LaB$_4$ in P4/mbm by SCAN → unit cell dimension a 7.297 Å, c 4.179 Å [lab value: a = 7.324, c = 4.181 Å (UB4 type, powder, 298 K, X-ray diffraction)]
EuZn$_2$P$_2$ in P$\bar{3}$m1 by HSEsol → m$_{spin}$(Eu) 6.87 μB
auricupride (Cu$_3$Au) by r²SCANh → isotropic modulus of rigidity 48.4 GPa, aggregate Young's modulus 131 GPa, Poisson's ratio of a randomly oriented polycrystal 0.359, C$_{11}$ 190 GPa, C$_{12}$ 139 GPa, C$_{13}$ 139 GPa [lab value: C11 = 190.7 GPa (single crystal), C12 = 138.3 GPa (single crystal); Cu3Au (fcc, Fm-3m): Young's modulus = 114.74 GPa (polycrystal)]
Ba$_3$Gd$_2$P$_4$S$_{16}$ in Pbcn by r²SCAN+D4 → m$_{spin}$(Gd) 6.97 μB
cubic perovskite CsSnCl$_3$ by r²SCAN+rVV10 → E$_{form}$ -1.70 eV/atom
K2Ce(PO4)2 in I41/amd by r²SCAN+D4 → unit cell dimension a 6.845 Å, c 17.663 Å [lab value: a = 7.032, c = 16.68 Å (diffraction)]
C14 Laves phase NbFe2 in P63/mmc by vdW-DF2 → m$_{spin}$(Nb) 0.13 μB, m$_{spin}$(Fe) 1.71 μB
Tl$_2$Te$_3$ in Cc, geometry: r2SCAN-rVV10 by r²SCANh → computed band gap 0.86 eV [lab value: Tl2Te3 (C2/c): band gap = 0.7 eV]
ZrIr in Pm-3m by PBE → unit cell dimension a 3.306 Å [lab value: a = 3.318 Å (B2)]
Ba3MgSb2O9 in P63/mmc by revPBE → computed minimum direct energy gap 2.66 eV
pyrochlore Y$_2$Ti$_2$O$_7$ in Fd$\bar{3}$m by PBE → compression modulus 185 GPa [lab value: bulk modulus = 170.7 GPa (single crystal, resonant ultrasound spectroscopy)]
InSb2S4Cl in C2/m by r²SCAN+rVV10 → V/N 24.3 Å3/atom [lab value: volume = 24.32 Å³/atom (293 K, diffraction)]
half-Heusler TiPtSn in F$\bar{4}$3m by LDA → unit cell dimension a 6.107 Å [lab value: a = 6.16 Å (diffraction)]
CsCl-type TlCl by r²SCAN → isotropic modulus of rigidity 11.2 GPa, aggregate Young's modulus 29.7 GPa, Poisson's ratio of a randomly oriented polycrystal 0.324, C$_{11}$ 47.2 GPa, C$_{12}$ 18.6 GPa, C$_{13}$ 18.6 GPa [lab value: shear modulus = 9.2 GPa, Young's modulus = 25 GPa, Poisson's ratio = 0.33 (CsCl type, 300 K, Hill average from single-crystal constants, ultrasonic pulse), C11 = 40.15 GPa (cubic, single crystal, 298 K), C12 = 15.3 GPa (single crystal)]
orthorhombic LaScO$_3$ by rev-vdW-DF2 → unit cell dimension a 5.795 Å, cell length b 8.084 Å, c 5.672 Å [lab value: a = 5.791, b = 8.095, c = 5.68 Å (diffraction, on the paper's own axes)]
Ca2N in R-3m by BEEF-vdW → isotropic modulus of rigidity 15.1 GPa, aggregate Young's modulus 39.6 GPa, Poisson's ratio of a randomly oriented polycrystal 0.309, C$_{11}$ 99.1 GPa, C$_{12}$ 27.7 GPa, C$_{13}$ 5.7 GPa